First-principles data

MEAM (force field) predicts that MnFe$_5$CoNi [Immm, #71] has a G$_H$ of 70.86 GPa, a polycrystalline Young's modulus (Hill) of 188.3 GPa, a ν$_H$ of 0.329, a polycrystalline longitudinal sound velocity of 5.884 km/s, a v$_t$ (polycrystal) of 2.974 km/s and a Debye temperature from elastic constants of 437.2 K. SevenNet-0 (machine-learned potential) predicts that Ir$_3$Ni$_4$ [Imm2, #44] has a G$_H$ of 65.16 GPa, a polycrystalline Young's modulus (Hill) of 180.6 GPa, a ν$_H$ of 0.386, a polycrystalline longitudinal sound velocity of 4.796 km/s, a v$_t$ (polycrystal) of 2.068 km/s and a Debye temperature from elastic constants of 298.7 K. PET-MAD-S 1.6 (machine-learned potential) gives Pd$_2$Cu$_3$ [I4/mmm, #139] a G$_H$ of 41.20 GPa, a polycrystalline Young's modulus (Hill) of 113.4 GPa, an elastic stiffness constant C$_{11}$ of 160.9 GPa, an elastic stiffness constant C$_{12}$ of 147.1 GPa, an elastic stiffness constant C$_{13}$ of 148.0 GPa and an elastic stiffness constant C$_{33}$ of 169.6 GPa. DFT-PBEsol gives Cs$_2$SCl$_2$Br$_4$ [I4/mmm, #139] a G$_H$ of 6.71 GPa, a polycrystalline Young's modulus (Hill) of 16.92 GPa, an elastic stiffness constant C$_{11}$ of 21.79 GPa, an elastic stiffness constant C$_{12}$ of 5.33 GPa and an elastic stiffness constant C$_{13}$ of 8.04 GPa. SevenNet-l3i5 (machine-learned potential) gives Au$_2$GaSn$_2$ [Cmc2$_1$, #36] a G$_H$ of 9.79 GPa, a polycrystalline Young's modulus (Hill) of 27.57 GPa, a ν$_H$ of 0.408, a polycrystalline longitudinal sound velocity of 2.609 km/s, a v$_t$ (polycrystal) of 1.029 km/s and a Debye temperature from elastic constants of 118.5 K. DFT-r2SCAN predicts that ordered HgBe$_2$Se$_{0.5}$Te$_{2.5}$ [P3m1, #156] has a G$_H$ of 22.31 GPa, a polycrystalline Young's modulus (Hill) of 58.57 GPa, an elastic stiffness constant C$_{11}$ of 80.77 GPa, an elastic stiffness constant C$_{12}$ of 32.95 GPa and an elastic stiffness constant C$_{13}$ of 31.55 GPa. HSE06+D3(BJ) gives SrBi4O6Br2 [I4/mmm] a G$_H$ of 36.65 GPa, a polycrystalline Young's modulus (Hill) of 90.58 GPa, an elastic stiffness constant C$_{11}$ of 140.7 GPa, an elastic stiffness constant C$_{12}$ of 84.72 GPa, an elastic stiffness constant C$_{13}$ of 28.84 GPa and an elastic stiffness constant C$_{33}$ of 49.96 GPa. r2SCAN+D3(BJ) predicts that C$_6$H$_4$BrNO [P2$_1$, #4] has a G$_H$ of 3.63 GPa, a polycrystalline Young's modulus (Hill) of 9.60 GPa and a ν$_H$ of 0.322. PET-OMat-S (machine-learned potential) gives Hf$_3$Co$_2$Ga$_3$ [P-62m, #189] a G$_H$ of 68.08 GPa, a polycrystalline Young's modulus (Hill) of 173.9 GPa, an elastic stiffness constant C$_{11}$ of 205.9 GPa, an elastic stiffness constant C$_{12}$ of 96.94 GPa, an elastic stiffness constant C$_{13}$ of 91.83 GPa and an elastic stiffness constant C$_{33}$ of 198.2 GPa. MACE-MPA-0 (machine-learned potential) gives HfIr$_8$ [I4/mmm, #139] a G$_H$ of 171.8 GPa, a polycrystalline Young's modulus (Hill) of 441.7 GPa, an elastic stiffness constant C$_{11}$ of 592.7 GPa, an elastic stiffness constant C$_{12}$ of 193.4 GPa, an elastic stiffness constant C$_{13}$ of 251.1 GPa and an elastic stiffness constant C$_{33}$ of 513.6 GPa. DFT-PBEsol predicts that Zn$_2$HgS$_2$Te [Cm, #8] (at the lattice parameters of Cd$_2$HgS$_2$Te) has a G$_H$ of 21.06 GPa, a polycrystalline Young's modulus (Hill) of 50.10 GPa, a ν$_H$ of 0.189, a polycrystalline longitudinal sound velocity of 3.252 km/s, a v$_t$ (polycrystal) of 2.013 km/s and a Debye temperature from elastic constants of 218.0 K. MACE-MPA-0 (machine-learned potential) gives Fe3RhNi8 [C2/m] a G$_H$ of 99.19 GPa, a polycrystalline Young's modulus (Hill) of 257.0 GPa, a ν$_H$ of 0.295, a polycrystalline longitudinal sound velocity of 6.204 km/s, a v$_t$ (polycrystal) of 3.342 km/s and a Debye temperature from elastic constants of 491.7 K. r2SCAN+D3(BJ) predicts that C26H8Cl2F14N2O4 [P-1] has a G$_H$ of 3.01 GPa, a polycrystalline Young's modulus (Hill) of 8.18 GPa and a ν$_H$ of 0.358. MACE-MPA-0 (machine-learned potential) predicts that Zr$_2$SnC [P6$_3$/mmc, #194] (at the lattice parameters of Zr$_2$GeC) has a G$_H$ of 107.4 GPa, a polycrystalline Young's modulus (Hill) of 281.4 GPa, an elastic stiffness constant C$_{11}$ of 348.0 GPa, an elastic stiffness constant C$_{12}$ of 174.4 GPa, an elastic stiffness constant C$_{13}$ of 194.3 GPa and an elastic stiffness constant C$_{33}$ of 411.9 GPa. Experimentally, unstrained Zr2SnC (P63/mmc) has a Young's modulus of 178 GPa. PET-OMat-S (machine-learned potential) predicts that TiNi$_6$Pb [P4/mmm, #123] (at the lattice parameters of TiNi$_6$Ge) has a G$_H$ of 97.44 GPa, a polycrystalline Young's modulus (Hill) of 259.5 GPa, an elastic stiffness constant C$_{11}$ of 353.8 GPa, an elastic stiffness constant C$_{12}$ of 214.2 GPa, an elastic stiffness constant C$_{13}$ of 210.1 GPa and an elastic stiffness constant C$_{33}$ of 338.8 GPa. DFT-PBEsol gives CsRb3P2Br10 [Pmm2] (on the lattice of CsRb3P2Cl10) a G$_H$ of 10.90 GPa, a polycrystalline Young's modulus (Hill) of 28.53 GPa, a ν$_H$ of 0.309, a polycrystalline longitudinal sound velocity of 3.041 km/s and a v$_t$ (polycrystal) of 1.598 km/s. MACE-MPA-0 (machine-learned potential) predicts that ZrMn$_2$Cd$_3$ [P4/mmm, #123] (remark: doubtful: it relaxed to a cell whose proportions differ from the given one's by over 8%) has a G$_H$ of 29.69 GPa, a polycrystalline Young's modulus (Hill) of 79.12 GPa, a frequency of the highest optical mode at Γ in the computed cell of 183.1 cm-1, a ν$_H$ of 0.333, a polycrystalline longitudinal sound velocity of 3.902 km/s and a v$_t$ (polycrystal) of 1.954 km/s. MACE-MPA-0 (machine-learned potential) predicts that Sr$_2$LuAsO$_6$ [C2/m, #12] (at the lattice parameters of Sr$_2$LuSbO$_6$) has a G$_H$ of 59.11 GPa, a polycrystalline Young's modulus (Hill) of 147.3 GPa, a ν$_H$ of 0.246, a polycrystalline longitudinal sound velocity of 5.335 km/s, a v$_t$ (polycrystal) of 3.096 km/s and a Debye temperature from elastic constants of 424.1 K. MACE-MPA-0 (machine-learned potential) gives DyNb$_2$Al$_4$ [I4/mmm, #139] a G$_H$ of 63.11 GPa, a polycrystalline Young's modulus (Hill) of 158.7 GPa, an elastic stiffness constant C$_{11}$ of 165.6 GPa, an elastic stiffness constant C$_{12}$ of 75.50 GPa, an elastic stiffness constant C$_{13}$ of 68.79 GPa and an elastic stiffness constant C$_{33}$ of 231.3 GPa. PET-OMAD-S (machine-learned potential) predicts that MgMoN$_2$ [P3m1, #156] (ordered P3m1 structure with 25% unlike-atom pairs) has a G$_H$ of 112.5 GPa, a polycrystalline Young's modulus (Hill) of 289.7 GPa, a frequency of the highest optical mode at Γ in the computed cell of 779.9 cm-1, a relative energy vs. P63/mmc ordering of 411.5 meV atom⁻¹, a ν$_H$ of 0.288 and a polycrystalline longitudinal sound velocity of 7.766 km/s. PET-OMat-S+D3(BJ) (machine-learned potential) gives BaFeSO$_6$ [P312, #149] a G$_H$ of 44.65 GPa, a polycrystalline Young's modulus (Hill) of 116.8 GPa, an elastic stiffness constant C$_{11}$ of 194.8 GPa, an elastic stiffness constant C$_{12}$ of 87.16 GPa, an elastic stiffness constant C$_{13}$ of 55.99 GPa and an elastic stiffness constant C$_{33}$ of 143.9 GPa. PET-OMat-S (machine-learned potential) predicts that Y$_3$Rh$_2$NiIn$_3$ [P-62m, #189] has a G$_H$ of 28.04 GPa, a polycrystalline Young's modulus (Hill) of 75.96 GPa, an elastic stiffness constant C$_{11}$ of 122.3 GPa, an elastic stiffness constant C$_{12}$ of 71.06 GPa, an elastic stiffness constant C$_{13}$ of 77.03 GPa and an elastic stiffness constant C$_{33}$ of 94.89 GPa. SevenNet-0 (machine-learned potential) predicts that Mg4Zr4NiPd7 [Cm] has a G$_H$ of 29.20 GPa, a polycrystalline Young's modulus (Hill) of 80.92 GPa, a ν$_H$ of 0.386, a polycrystalline longitudinal sound velocity of 4.647 km/s, a v$_t$ (polycrystal) of 2.006 km/s and a Debye temperature from elastic constants of 257.0 K. SevenNet-l3i5 (machine-learned potential) gives YSb$_2$O$_4$Cl [P4/mmm, #123] a G$_H$ of 36.42 GPa, a polycrystalline Young's modulus (Hill) of 94.12 GPa, an elastic stiffness constant C$_{11}$ of 173.3 GPa, an elastic stiffness constant C$_{12}$ of 94.34 GPa, an elastic stiffness constant C$_{13}$ of 30.49 GPa and an elastic stiffness constant C$_{33}$ of 89.29 GPa. PET-OMat-S (machine-learned potential) predicts that UPdSn [P6/mmm, #191] has a G$_H$ of 21.21 GPa, a polycrystalline Young's modulus (Hill) of 58.72 GPa, an E − E(P63/mmc) of 183.2 meV atom⁻¹, a ν$_H$ of 0.385, a polycrystalline longitudinal sound velocity of 3.037 km/s and a v$_t$ (polycrystal) of 1.315 km/s. MACE-MPA-0 (machine-learned potential) predicts that IrRu$_4$Ag [P3m1, #156] (at the lattice parameters of IrCo$_4$Ag) has a G$_H$ of 204.6 GPa, a polycrystalline Young's modulus (Hill) of 544.3 GPa, an elastic stiffness constant C$_{11}$ of 850.4 GPa, an elastic stiffness constant C$_{12}$ of 379.5 GPa, an elastic stiffness constant C$_{13}$ of 369.7 GPa and an elastic stiffness constant C$_{33}$ of 863.6 GPa. DFT-PBEsol gives Ag$_2$Zn$_2$F$_7$ [C2/m, #12] a G$_H$ of 7.88 GPa, a polycrystalline Young's modulus (Hill) of 21.26 GPa, a ν$_H$ of 0.348, a polycrystalline longitudinal sound velocity of 2.712 km/s, a v$_t$ (polycrystal) of 1.308 km/s and a Debye temperature from elastic constants of 174.8 K. SevenNet-l3i5 (machine-learned potential) gives NbCr5 [Cmmm] a G$_H$ of 40.18 GPa, a polycrystalline Young's modulus (Hill) of 112.9 GPa, a ν$_H$ of 0.405, a polycrystalline longitudinal sound velocity of 5.748 km/s, a v$_t$ (polycrystal) of 2.298 km/s and a Debye temperature from elastic constants of 331.0 K. MACE-MPA-0 (machine-learned potential) gives Co$_2$Pd$_7$ [P-31m, #162] a G$_H$ of 60.07 GPa, a polycrystalline Young's modulus (Hill) of 160.7 GPa, an elastic stiffness constant C$_{11}$ of 260.0 GPa, an elastic stiffness constant C$_{12}$ of 129.3 GPa, an elastic stiffness constant C$_{13}$ of 100.8 GPa and an elastic stiffness constant C$_{33}$ of 302.3 GPa. PET-OMat-S (machine-learned potential) gives LaNiRhSn$_2$ [P4/nmm, #129] a G$_H$ of 35.64 GPa, a polycrystalline Young's modulus (Hill) of 95.35 GPa, an elastic stiffness constant C$_{11}$ of 144.4 GPa, an elastic stiffness constant C$_{12}$ of 63.42 GPa, an elastic stiffness constant C$_{13}$ of 83.59 GPa and an elastic stiffness constant C$_{33}$ of 132.1 GPa. PET-OMat-S (machine-learned potential) predicts that Ta$_4$CoAl$_3$ [Cm, #8] has a G$_H$ of 40.80 GPa, a polycrystalline Young's modulus (Hill) of 112.7 GPa, a ν$_H$ of 0.381, a polycrystalline longitudinal sound velocity of 4.389 km/s, a v$_t$ (polycrystal) of 1.925 km/s and a Debye temperature from elastic constants of 255.3 K. r2SCAN+D3(BJ) predicts that TiNAt [Pmmn] (on the lattice of HfNAt) has a G$_H$ of 19.42 GPa, a polycrystalline Young's modulus (Hill) of 44.06 GPa and a ν$_H$ of 0.135.